Calculated properties

We ran PBEsol on MgV$_{2}$O$_{5}$ (Cmcm, orthorhombic) (under an applied pressure of 6 GPa) (remark: doubtful: the result may have an error that comes from the set-up or the analysis) and found that its maximum spin magnetic moment on a single atom is 0.666 μB. When Mg$_{2}$Zn$_{3}$S$_{5}$ (Imm2, orthorhombic) (+0.5% [010] uniaxial strain) is calculated with r2SCAN, the V/N is 20.8 A^3/atom. When CaCd2AsSb (P3m1) (on the lattice of CaMg2AsSb) is calculated with PBEsol, the Voigt–Reuss–Hill shear modulus is 25.75 GPa, the Young's modulus E in the Hill approximation is 66.43 GPa, the C11 is 96.55 GPa, the C12 is 39.67 GPa, the C13 is 31.08 GPa and the C33 is 80.70 GPa. We ran rSCAN on Ta3Mo4 (I4mm) and found that its DOS near E$_{F}$ (about ±0.2 eV) is 0.543 states/eV per atom. When TiPt$_{2}$SSe$_{5}$ (Cm, monoclinic) is calculated with r2SCAN+D3(BJ), the V/N is 21.3 A^3/atom. When MnIrZn$_{4}$ (C2/m, monoclinic) (+1.5% [100] uniaxial strain) is calculated with r2SCAN, the a-axis length is 9.155 Å, the cell length b is 4.221 Å, the c-axis lattice parameter is 5.352 Å, the mass density is 10.20 g/cm³, the ⟨d$_{NN}$⟩ is 2.504 Å and the d$_{min}$(Mn–first shell) is 2.676 Å. We ran HSE06 on Mg$_{3}$ZnIn$_{2}$P$_{2}$N$_{8}$ (P1, triclinic) and found that its mass density is 4.782 g/cm³, its ⟨d$_{NN}$⟩ is 1.808 Å, its a-axis length is 5.224 Å, its cell length b is 5.631 Å, its c-axis lattice parameter is 6.398 Å and its mean In-site bond distance (CN = 4) is 2.158 Å. When KNi$_{2}$Sb$_{2}$P$_{2}$ (Immm, orthorhombic) is calculated with PBEsol, the V/N is 22.1 A^3/atom. When C4N5S3 (P-1) (+1% uniaxial strain along [010]) is calculated with r2SCAN+D3(BJ), the largest S–ligand distance in the first coordination shell is 1.726 Å. We ran PBEsol on Bi$_{2}$S$_{2}$Te (Immm, orthorhombic) (remark: without LO-TO splitting) and found that its ω$_{max}$(Γ) is 207 cm⁻¹. We ran PBEsol on Y$_{2}$MnCo$_{3}$ (R$\bar{3}$m, rhombohedral) and found that its net magnetic moment μ is 0.48 μB per atom. We ran optB88-vdW on Ti$_{3}$Nb$_{2}$Mo$_{2}$ (C2/m, monoclinic) and found that its DOS near E$_{F}$ (about ±0.2 eV) is 1.235 states/eV per atom. When chalcopyrite CuAlS2 (I-42d) (+2% biaxial strain in the (110) plane) is calculated with GLLB-SC, the calculated smallest direct gap is 3.695 eV. Measurements on unstrained CuAlS2 (chalcopyrite, I-42d) find a band gap of 3.49 eV (direct). When CH6F6N3As (R-3m) (at 4.5 GPa) is calculated with rVV10 (remark: without LO-TO splitting), the ω$_{max}$(Γ) is 3598 cm⁻¹. We ran r2SCAN+D3(BJ)-ATM on periodobenzene (P2$_{1}$/c, monoclinic) (-2.25% equibiaxial strain in (001)) and found that its harmonic mean of the directional hole effective masses is 1.136 m_e, its strain energy is 2.368 meV per atom and its average in-plane stress (tensile positive) is -0.720 GPa. When MnGaSn (I4/mmm, tetragonal) (collinear AFM, moments changing sign from one (110) plane to the next) is calculated with PBEsol, the mass density is 7.895 g/cm³ and the ⟨d$_{NN}$⟩ is 2.612 Å. We ran PBEsol on Nb$_{3}$Zr$_{2}$W$_{3}$ (Immm, orthorhombic) and found that its V/N is 17.6 A^3/atom. We ran r2SCAN on Mg6TiO8 (Fm-3m) (+2% uniaxial strain along [001]) and found that its calculated smallest direct gap is 4.163 eV. We ran PBEsol on lithium hexafluoromolybdate(IV) (P312, trigonal) (-1.5% equibiaxial strain in (0001)) and found that its V/N is 11.0 A^3/atom. When unstrained Li2MoF6 (P42/mnm) is measured, the volume is 11.21 Å³/atom (diffraction). We ran SCAN+rVV10 on TaSn$_{2}$Pt$_{2}$S$_{10}$ (C2/m, monoclinic) (at the lattice parameters of TaSn$_{2}$Pt$_{2}$Se$_{10}$) and found that its DOS near E$_{F}$ (about ±0.4 eV) is 0.266 states/eV per atom. When C$_{5}$H$_{4}$N$_{2}$O$_{2}$ (P2$_{1}$/m, monoclinic) (under an applied pressure of 1 GPa) is calculated with HSE06+D3(BJ), the V/N is 9.3 A^3/atom. Experimentally, C5H4N2O2 (P21/m) at ambient pressure has a volume of 10.17 Å³/atom (293 K, diffraction). When Cs₃RbK₂BiAs (No. 156) is calculated with MACE-MPA-0 (machine-learned potential), the V/N is 49.0 A^3/atom. When Cr$_{2}$Rh$_{3}$ (I4/mmm, tetragonal) is calculated with MACE-MPA-0 (machine-learned potential), the V/N is 13.4 A^3/atom. When GeSiO$_{4}$ (C222$_{1}$, orthorhombic) (+1.5% equibiaxial strain in (010)) is calculated with PBEsol, the a-axis length is 7.182 Å, the cell length b is 7.052 Å, the c-axis lattice parameter is 7.119 Å, the mass density is 3.035 g/cm³, the ⟨d$_{NN}$⟩ is 1.649 Å and the d$_{min}$(O–first shell) is 1.630 Å.